DFT results

We ran r2SCAN on Ag6SbF12 (R-3) and found that its volume is 15.8 Å³ per atom. When tetragonal Al4InAu3Sr2 (No. 115) is calculated with r2SCAN, the volume is 21.9 Å³ per atom. When cubic TbLiCs2Cl6 (No. 225) is calculated with r2SCAN+rVV10, the volume is 28.1 Å³ per atom. When monoclinic CsIrP2O8 (No. 12) is calculated with r2SCAN, the volume is 15.3 Å³ per atom. We ran r2SCAN on monoclinic TlH2F3 (No. 15) and found that its volume is 12.9 Å³ per atom. We ran r2SCAN+U on monoclinic Fe2SrO4 (No. 11) and found that its volume is 12.5 Å³ per atom. Measurements on Fe2SrO4 (P21/c) find a volume of 14.32 Å³/atom (diffraction). When tetragonal RhGe2 (No. 140) is calculated with r2SCAN, the volume is 15.7 Å³ per atom. When monoclinic C16H14N4O4 (No. 14) is calculated with r2SCAN+rVV10, the volume is 9.6 Å³ per atom. When orthorhombic ZnZr2B2 (No. 65) is calculated with r2SCAN, the volume is 13.6 Å³ per atom. When cubic PdBaSi (No. 198) is calculated with r2SCAN, the volume is 25.1 Å³ per atom. We ran r2SCAN+U+rVV10 on orthorhombic VSr3Br8 (No. 21) and found that its volume is 36.6 Å³ per atom. We ran r2SCAN on tetragonal GaAuPd2 (No. 123) and found that its volume is 15.3 Å³ per atom. We ran r2SCAN on tetragonal Ir2NbMg (No. 123) and found that its volume is 15.6 Å³ per atom. When monoclinic PtBr2 (No. 14) is calculated with r2SCAN+rVV10, the volume is 26.8 Å³ per atom. When monoclinic ZnAuSr (No. 12) is calculated with r2SCAN, the volume is 23.9 Å³ per atom. When tetragonal CuSr2AtO6 (No. 87) is calculated with r2SCAN+U, the volume is 13.5 Å³ per atom. We ran r2SCAN on Cr2Pt9Ag (P4/mmm) and found that its volume is 15.1 Å³ per atom. We ran r2SCAN+rVV10 on tetragonal Bi2GaCa (No. 129) and found that its volume is 27.8 Å³ per atom. When monoclinic ULiSiO5 (No. 15) is calculated with r2SCAN+U, the volume is 14.0 Å³ per atom. We ran r2SCAN on Ta4Nb3Pd (P4/mmm) and found that its volume is 17.6 Å³ per atom. We ran r2SCAN on monoclinic FrBiC2O6 (No. 15) and found that its volume is 16.2 Å³ per atom. We ran r2SCAN on tetragonal InZrSc2 (No. 123) and found that its volume is 23.0 Å³ per atom. We ran r2SCAN on orthorhombic PbSr (No. 63) and found that its volume is 36.5 Å³ per atom. When PbSr (Cmcm) is measured, the volume is 35.66 Å³/atom (diffraction). We ran r2SCAN+rVV10 on orthorhombic CdSr2AsP (No. 36) and found that its volume is 27.6 Å³ per atom.